Simulation summary

formula, symmetry, system, functional, remark, result, experiment
AlCa₃O, Pm3̄m, -, r2SCAN meta-GGA, -, unit-cell parameter a 4.823 Å, -
BiIn₃Sn, P1̄, "Sb substituting for Sn (Sb_Sn), 1 in every 6 substituted", r2SCAN meta-GGA, -, unit-cell parameter a 4.907 Å; unit-cell parameter b 5.019 Å; lattice constant c 12.05 Å; mean distance between the dopant and its 12 nearest neighbours 3.516 Å; volume change per atom 0.813 %, -
F₆LiSrZn, P312, -, r2SCAN meta-GGA, -, unit-cell parameter a 5.133 Å; lattice constant c 5.235 Å, -
γ-sodium molybdate, -, "Cr substituting for Mo (Cr_Mo), 1 in every 4 substituted", r2SCAN meta-GGA, -, unit-cell parameter a 6.330 Å; unit-cell parameter b 10.23 Å; lattice constant c 12.62 Å; mean distance between the dopant and its 4 nearest neighbours 1.643 Å; volume change per atom -2.244 %, -
Al₃PtTi₂, P6₃/mmc, -, DFT (PBEsol), -, unit-cell parameter a 5.142 Å; lattice constant c 8.064 Å; mass density 6.687 g cm⁻³; ⟨dNN⟩ 2.636 Å; shortest interatomic contact 2.509 Å, -
ordered In₀.₈Al₀.₂P₀.₂Sb₀.₈, R3m, -, r2SCAN meta-GGA, -, unit-cell parameter a 4.492 Å; lattice constant c 54.99 Å, -
Mg₃BN₃ (magnesium boron nitride), P4/mmm, "Mn substituting for B (Mn_B), 1 in every 8 substituted", r2SCAN meta-GGA, -, unit-cell parameter a 3.093 Å; lattice constant c 7.850 Å; mean distance between the dopant and its 2 nearest neighbours 1.703 Å; volume change per atom 0.618 %, -
FeCo2PtNi4, Pmmm, "Mn substituting for Fe, 1 in 4", DFT (PBEsol), -, unit-cell parameter a 3.536 Å; unit-cell parameter b 3.595 Å; lattice constant c 7.041 Å; mean distance between the dopant and its 12 nearest neighbours 2.493 Å; volume change per atom 0.215 %, -
GaOPS₃, P1, "Cl substituting for O (Cl_O), 25% Cl doping", HSE06 hybrid DFT, -, unit-cell parameter a 5.521 Å; unit-cell parameter b 5.695 Å; lattice constant c 5.674 Å; mean distance between the dopant and the closest atom 2.192 Å; volume change per atom 4.579 %, -
Au₂Nb₃, I4/mmm, "Mo substituting for Au (Mo_Au), 1 in every 10 substituted", r2SCAN meta-GGA, -, unit-cell parameter a 3.389 Å; lattice constant c 15.40 Å; mean distance between the dopant and its 14 nearest neighbours 3.020 Å; volume change per atom -0.092 %, -
BaWO₄ (barium tungstate), C2/c, "Ir substituting for W (Ir_W), 1 in every 4 substituted", HSE06 hybrid DFT, -, unit-cell parameter a 5.656 Å; lattice constant c 12.77 Å; mean distance between the dopant and its 4 nearest neighbours 1.791 Å; volume change per atom 0.343 %, -
Ga₂SnSrZn, Imm2, -, r2SCAN meta-GGA, -, unit-cell parameter a 4.481 Å; unit-cell parameter b 4.581 Å; lattice constant c 11.06 Å; mass density 6.013 g cm⁻³; ⟨dNN⟩ 2.751 Å; shortest interatomic contact 2.465 Å, -
C₃Ga₄, C2/m, -, r2SCAN meta-GGA, doubtful: two programs disagree under PBEsol, unit-cell parameter a 5.846 Å; ⟨dNN⟩ 2.010 Å; mean Ga–neighbor distance (4 nearest neighbors) 2.118 Å, -
Zr4PtSi, P4/mcc, "Ta substituting for Zr, 12.5% Ta", r2SCAN meta-GGA, -, unit-cell parameter a 6.594 Å; lattice constant c 5.375 Å; mean distance between the dopant and its 15 nearest neighbours 3.196 Å; volume change per atom -2.276 %, -
Ag₄BaPd₂, I4/mmm, -, r2SCAN meta-GGA, -, unit-cell parameter a 7.104 Å; lattice constant c 5.553 Å, -
Ag₂CuSbTe₄, I4̄2m, "Zn substituting for Cu (Zn_Cu), 1 in every 5 substituted", r2SCAN meta-GGA, -, unit-cell parameter a 6.261 Å; lattice constant c 12.91 Å; mean distance between the dopant and its 4 nearest neighbours 2.668 Å; volume change per atom 0.967 %, -
Ca₃Ir₄Sn₄, I4̄2m, -, DFT (PBEsol), -, unit-cell parameter a 7.975 Å; lattice constant c 7.960 Å, -
ordered Ga₀.₅Al₁.₅NSb, Cmm2, -, DFT (PBEsol), -, unit-cell parameter a 6.252 Å; unit-cell parameter b 8.304 Å; lattice constant c 5.772 Å; mass density 4.679 g cm⁻³; ⟨dNN⟩ 2.157 Å; mean Sb–neighbor distance (5 nearest neighbors) 2.823 Å, -
SrWO4, C2/c, "V substituting for Sr, 1 in 4", r2SCAN meta-GGA, -, unit-cell parameter a 7.543 Å; unit-cell parameter b 11.88 Å; lattice constant c 5.340 Å; mean distance between the dopant and its 8 nearest neighbours 2.507 Å; volume change per atom -4.313 %, -
ordered In₀.₅Ga₀.₅Se₀.₅Te₀.₅, -, "Bi substituting for Se (Bi_Se) in a sheet, 1 in every 9 substituted", r2SCAN meta-GGA, -, unit-cell parameter a 4.044 Å; height difference Δz between the highest and lowest atoms 5.836 Å; mean distance between the dopant and its 3 nearest neighbours 2.736 Å; areal strain based on area per atom -1.004 %, -
BaCF, C2/m, "B substituting for C, 1 in 8", r2SCAN meta-GGA, -, unit-cell parameter a 7.788 Å; unit-cell parameter b 4.366 Å; lattice constant c 7.631 Å; mean distance between the dopant and the closest atom 1.370 Å; volume change per atom 0.097 %, -
Co₄N (tetracobalt nitride), Pm3̄m, "Cu substituting for Co (Cu_Co) (12-fold site), 1 in every 32 substituted", DFT (PBEsol), -, unit-cell parameter a 3.671 Å; mean distance between the dopant and its 12 nearest neighbours 2.658 Å; volume change per atom 0.090 %, -
Cs₃FO₄Te, P4̄3m, -, r2SCAN meta-GGA, -, unit-cell parameter a 6.180 Å, -
Ge₆SiSn₅, P1, -, DFT (PBEsol), -, unit-cell parameter a 4.249 Å; unit-cell parameter b 7.395 Å; lattice constant c 11.31 Å, -
CuMg₃Y₂, P6₃/mmc, "Mn substituting for Mg (Mn_Mg), 5.56% Mn doping", DFT (PBEsol), -, unit-cell parameter a 5.818 Å; lattice constant c 9.119 Å; mean distance between the dopant and its 12 nearest neighbours 3.007 Å; volume change per atom -1.330 %, -
ordered In₀.₆Ga₀.₄As₀.₂Sb₀.₈, Cm, -, r2SCAN meta-GGA, -, unit-cell parameter a 23.06 Å; unit-cell parameter b 4.451 Å; lattice constant c 6.309 Å; mass density 5.571 g cm⁻³; ⟨dNN⟩ 2.642 Å; lattice angle β of the conventional cell 105.7 deg, -
RbZn2BO3Cl2, R32, "Cd substituting for Zn, 12.5% Cd", HSE06 hybrid DFT, -, unit-cell parameter a 5.005 Å; lattice constant c 28.05 Å; mean distance between the dopant and its 3 nearest neighbours 2.157 Å; volume change per atom 1.968 %, -
NiRh₂Zn₄, I4/mmm, "Ga substituting for Zn (Ga_Zn), 1 in every 16 substituted", r2SCAN meta-GGA, -, unit-cell parameter a 5.745 Å; lattice constant c 6.002 Å; mean distance between the dopant and its 6 nearest neighbours 2.496 Å; volume change per atom 0.094 %, -
Ga₄In₂SeTe₅, -, free-standing 2D crystal, r2SCAN meta-GGA, -, unit-cell parameter a 4.123 Å; unit-cell parameter b 24.22 Å; height difference Δz between the highest and lowest atoms 5.388 Å, -
K₂MnSe₂, Ibam, -, DFT (PBEsol), not the ground state, unit-cell parameter a 7.001 Å; unit-cell parameter b 13.11 Å; lattice constant c 6.426 Å, "a = 7.166, b = 13.193, c = 6.44 Å (diffraction, on the paper's own axes)"
AgCa₅, C2/m, -, r2SCAN meta-GGA, -, unit-cell parameter a 13.20 Å; unit-cell parameter b 3.854 Å; lattice constant c 9.450 Å, -
Ag₂CuPSe₄, I4̄, "As substituting for P (As_P), 1 in every 5 substituted", r2SCAN meta-GGA, -, unit-cell parameter a 5.943 Å; lattice constant c 10.66 Å; mean distance between the dopant and its 4 nearest neighbours 2.386 Å; volume change per atom 0.878 %, -